Simulation summary

According to DFT-r2SCAN, GaZn2LiSe4 [I-42m, No. 121] has a V/N of 23 Å3/atom.

According to DFT-r2SCAN, Ni2Mn [Cmmm, No. 65] has a V/N of 12 Å3/atom.

At the rev-vdW-DF2 level, Ga2Ca2Br [P6_3/mmc, No. 194] shows a V/N of 25 Å3/atom.

At the r2SCAN+rVV10 level, Sc3As2S [C2/m] shows a V/N of 19 Å3/atom.

At the DFT-r2SCAN level, HfMgN2 [I4_1/amd, No. 141] shows a V/N of 11 Å3/atom.

At the r2SCAN+rVV10 level, caesium tungstate [Pnma, No. 62] shows a V/N of 23 Å3/atom.

At the DFT-r2SCAN level, MgPd5P [P4/mmm] shows a V/N of 15 Å3/atom.

According to HSEsol, InCdSbTe [Pmm2, No. 25] has a V/N of 34 Å3/atom.

At the r2SCAN+U level, Sr3Fe2MoO9 [C2/m] shows a V/N of 12 Å3/atom.

At the DFT-r2SCAN level, Zn2Au6Cu [P4_2/mnm, No. 136] shows a V/N of 16 Å3/atom.

Experimentally, AuZn3 (Pm-3n) has a volume of 15.43 Å³/atom (diffraction). According to DFT-r2SCAN, AuZn3 [Pm-3n] has a V/N of 15 Å3/atom.

At the DFT-r2SCAN level, BeZn3S4 [P-43m, No. 215] shows a V/N of 18 Å3/atom.

According to DFT-r2SCAN, Lu5Ge4 [Cmce, No. 64] has a V/N of 22 Å3/atom.

At the DFT-r2SCAN level, Ba3As4O12 [Im-3m, No. 229] shows a V/N of 13 Å3/atom.

According to DFT-r2SCAN, Ru12Sc2P7 [P-6, No. 174] has a V/N of 14 Å3/atom.

According to DFT-r2SCAN, Pd3Te8 [R-3, No. 148] has a V/N of 26 Å3/atom.